DFT results

Crystal	Symmetry	Case	Method	Remark	Atomic volume [Å³/atom]	observed
PbGeTe4	I422	-0.5% biaxial strain in the (001) plane	r2SCAN+SOC	-	31	-
orthorhombic NiGe	Pnma	-2% biaxial strain in the (001) plane	DFT-HSE06	-	13	unstrained NiGe (Pnma): volume 13.40 Å³/atom (diffraction)
TaTi2Mo9	Immm	-	PET-OMat-S (machine-learned potential)	-	16	-
ordered In0.5Al0.5O	Cm	-	rVV10	-	18	-
LiIrSe2	R-3m	-	DFT-HSE06	-	19	-
Hg3ZnS2Te2	Pmm2	-	r2SCAN+D3(BJ)	-	28	-
CaNi2Sn2O7	I4/mmm	-	DFT-PBEsol	not the ground state	12	-
RbKCd2As2	P4mm	-	WC	-	28	-